compound	symmetry	case	expt.	theory	result
PtZnGe	Pnma	-	-	DFT-r2SCAN	net moment 0.00 μB per atom
CsSc2In3Te8	C2/m	-	-	r2SCAN+rVV10	volume 33.6 Å³ per atom
ordered Na0.5Li0.5Pd	P-6m2	wavelength: 633, thickness: 10	-	DFT-r2SCAN	least plasma energy over polarisations 3.68 eV; reflectance at 633 nm 57 %; plasmonic quality −ε1/ε2 at 633 nm 0.62; lightness L* 81; redness a* -3; yellowness b* 6
tin monosulfide	P21/m	-	-	r2SCAN+rVV10	net moment 0.00 μB per atom
CoSe2Cl2	P2/m	-	-	r2SCAN+rVV10	energy of formation -0.53 eV per atom
Nb2NS2	P-3m1	-	-	r2SCAN+rVV10	width of the hyperbolic range of photon energy 0.35 eV; chroma C* 3; lightness L* 69; redness a* 3; yellowness b* -1; least plasma energy over polarisations 0.89 eV
cubic perovskite barium zirconate	-	-	-	the Bethe-Salpeter equation (on r2SCAN's bands)	binding energy of the lowest singlet exciton by the Bethe-Salpeter equation 0.336 eV; height of the first bright exciton above the lowest singlet 19 meV; separation of the lowest singlet from the first that isn't dark 19 meV; total oscillator strength of the first bright exciton 2.00 per nm³; best-polarised oscillator strength of the first bright exciton 2.0 per nm³; height of the lowest singlet exciton above the lowest triplet 24.4 meV
mackinawite (FeS)	P4/nmm	-	volume 16.98 Å³/atom (diffraction)	DFT-r2SCAN	volume 19.5 Å³ per atom